| formula | symmetry | case | expt. | method | remark | result |
|---|---|---|---|---|---|---|
| monoclinic PdPt$_3$Ge$_4$ | Pm, #6 | - | - | GGA-PBE | - | density of states within about 0.4 eV of the Fermi level 0.272 states/eV per atom |
| rhombohedral BaTiO$_3$ | - | substitutional lanthanum on the barium site (La$_{Ba}$), under -1% of biaxial strain in the (0001) plane, 1 in 7 | - | GGA-PBE | doubtful | substitution energy -1.1 eV |
| beta-Sn$_3$N$_4$(0001) surface | - | 6.9 Å film | - | GGA-PBE | - | electron affinity 4.8 eV |
| trigonal SiGe$_7$ | P3m1, #156 | substitutional arsenic on the silicon site (As$_{Si}$), 1 in 4 | - | GGA-PBEsol | - | lattice constant a 4.016 Å; lattice constant c 13.06 Å; mean distance from the doped site to its 4 nearest neighbours 2.523 Å; change in volume per atom 1.207 % |
| rhombohedral GeSb$_2$Se$_2$Te$_2$ | R3m, #160 | substitutional lead on the antimony site (Pb$_{Sb}$) (next to 6 Se), 1 in 8 | - | LDA | doubtful: it includes the strain energy of another functional's geometry | substitution energy -0.6 eV |
| WC-type NbN | P-6m2, #187 | - | a = 2.95, c = 2.772 Å (WC type, N-deficient, NbN0.80-NbN0.90) | GGA-PBEsol | - | lattice constant a 2.933 Å; lattice constant c 2.856 Å |
| orthorhombic WMoSe$_4$ | Pmma, #51 | - | - | r2SCAN+D3(BJ) | - | lattice constant a 13.04 Å; lattice constant b 3.301 Å; lattice constant c 5.719 Å |
| In2AlAsSb2 | P3m1 | (11-20) surface, 6.7 Å film | - | GGA-PBE | - | mean distance to the nearest neighbour 2.669 Å; distance between the film's outermost nuclei 5.312 Å; shortest distance between two atoms 2.439 Å |
| WMoTe4 | Pmmn | sheet, 2 layers | - | HSE | - | calculated smallest direct gap 1.474 eV |
| monoclinic Sc$_3$Al$_2$N$_5$ | C2/m, #12 | - | - | GGA-PBE | - | lowest optical phonon at the zone centre (negative if imaginary) 88.99 cm⁻¹ |
| tetragonal TiAu$_2$(001) surface | I4/mmm, #139 | 4.2 Å film | - | GGA-PBE | doubtful | surface energy 1.5 J/m2 |
| orthorhombic Cs$_2$ZrPAs(100) surface | Immm, #71 | 10.4 Å film | - | optB88-vdW | doubtful: it includes the strain energy of another functional's geometry | surface energy 0.3 J/m2 |
| ferroelectric orthorhombic ZrO$_2$ | - | - | volume = 11.28 Å³/atom (diffraction) | GGA-PBEsol | - | volume 11 Å³/atom |
| GaSe | - | neutral Ga-on-Se antisite in a sheet, 36-atom cell | - | r²SCAN | doubtful | net spin moment of the cell 1 μB |
| tetragonal CoZnO$_2$ | P-4m2, #115 | - | - | vdW-DF-cx | - | density of states within about 0.4 eV of the Fermi level 0.351 states/eV per atom; largest spin moment on one atom 2.257 μB |
| monoclinic PtNi$_2$(001) surface | P2/m, #10 | 12.5 Å film | - | GGA-PBEsol | - | net magnetic moment 0.5 μB/atom |
| rock-salt MgS | Fm-3m | (110) surface, 7.3 Å film | - | HSE06@PBE | - | electron affinity 3.1 eV |
| tetragonal Ti$_2$N(001) surface | I4$_1$/amd, #141 | 10.9 Å film | - | LDA | - | surface energy 2.3 J/m2 |
| orthorhombic Cd$_4$SeS$_2$Te | Pmm2, #25 | - | - | HSE | - | calculated band gap 1.4 eV |
| NbWS3Se | P3m1 | - | - | PBE+D3(BJ) | - | lattice constant a 3.258 Å; lattice constant c 12.12 Å |
| trigonal InAl$_5$N$_6$ | P3m1, #156 | - | - | GGA-PBEsol | - | lattice constant a 3.174 Å; lattice constant c 15.46 Å |
| 2H-SnS$_2$ | P-3m1, #164 | substitutional antimony on the tin site (Sb$_{Sn}$), 1 in 9 | - | GGA-PBEsol | doubtful | net spin moment of the cell 0.139 μB; largest spin moment on one atom 0.018 μB |
| trigonal ZrTa$_2$C$_3$ | P-3m1, #164 | neutral tantalum antisite on the zirconium site (Ta$_{Zr}$), 24-atom cell | - | GGA-PBE | - | density of states within about 0.4 eV of the Fermi level 0.315 states/eV per atom |
| orthorhombic HfTiGe$_2$(010) surface | Amm2, #38 | 7.6 Å film | - | GGA-PBE | - | density of states within about 0.2 eV of the Fermi level 0.789 states/eV per atom |
| Mo2SSeTe2 | P3m1 | neutral Se-on-Te antisite (site 1 of 2), 24-atom cell | - | PBE+D3(BJ) | - | calculated gap between filled and empty levels 0.173 eV |
| orthorhombic Ba$_3$Ti$_2$SnO$_9$ | Cmm2, #35 | substitutional nitrogen on the oxygen site (N$_{O}$) (next to 2 Sn), 11.1% N | - | GGA-PBEsol | - | net spin moment of the cell 1 μB; largest spin moment on one atom 0.508 μB |
| orthorhombic AlIn$_2$GaAs$_2$P$_2$ | Cmm2, #35 | - | - | LDA | - | volume 23 Å³/atom |
| 2H-CuAlO2 | P63/mmc | neutral Al-on-Cu antisite, 32-atom cell | - | GGA-PBE | - | calculated widest gap near the Fermi level 0.706 eV; calculated gap between filled and empty levels 0.000 eV |
| cubic Ga$_4$AsN$_3$ | P-43m, #215 | neutral missing nitrogen atom (v$_{N}$), 32-atom cell | - | RPBE | - | calculated widest gap near the Fermi level 1.175 eV; calculated gap between filled and empty levels 0.000 eV |
| zincblende CdS | F-43m, #216 | - | CdS (wurtzite, P63mc): bulk modulus = 62 GPa (298 K) | SevenNet-0 (machine-learned potential) | - | bulk modulus 51 GPa |
| D022 VAl$_3$(100) surface | - | 5.6 Å film | - | r²SCAN | - | density of states within about 0.2 eV of the Fermi level 0.530 states/eV per atom; spin polarisation near the Fermi level -31.10 %; largest spin moment on one atom 1.679 μB |
| rhombohedral In$_5$PAs$_4$ | R3m, #160 | - | - | PET-OMat-S (machine-learned potential) | without LO-TO splitting | highest zone-center phonon frequency 294 cm-1 |